Simulation summary

Crystal; Symmetry; Case; lab value; Theory; Computed minimum direct energy gap [eV]
hafnium(IV) selenide (HfSe₂); P4₂/nmc; at 1 GPa; HfSe2 (1T, P-3m1) at ambient pressure: smallest direct gap = 2.02 eV (reflectivity); HSE06; 0.906
tetragonal AuCsBr₃ perovskite; -; -; band gap = 1.6 eV; PBEsol+D3; 0.626
YAlO3; R-3c; -; -; GGA-PBE; 5.115
GaAlIn₂S₆; P1; -; -; GW (G₀W₀@PBE); 2.696
ZrSSe; P3m1; +2.4% uniaxial strain along [11-20]; -; GGA-PBEsol; 0.981
ordered Ge₀.₆₂₅Si₀.₃₇₅; P3m1; -; -; PBE0; 1.581
MgZn2O3; Pmm2; -; MgZn2O3 (alloy, P63mc): band gap = 3.99 eV (film, optical transmission); GGA-PBE; 1.315
orthorhombic tridymite (SiO2); C2221; -; SiO2 (P42/mnm): optical gap = 8.75 eV (single crystal, 290 K, optical absorption threshold); PBE0@PBE; 8.273
α-cristobalite-type carbon dioxide; -; at 9 GPa; -; GW (G₀W₀@PBE); 9.891
HfSi3O8; P3; -; -; HSE06@PBE; 6.769
CdZnF4; Cmmm; -1% uniaxial strain along [100]; -; GW (G₀W₀@PBE); 6.123
diarsenic triselenide (As₂Se₃); -; two-dimensional (2D) nanosheet, uniaxial strain of +2.4% parallel to the shortest primitive vector; -; GLLB-SC; 1.312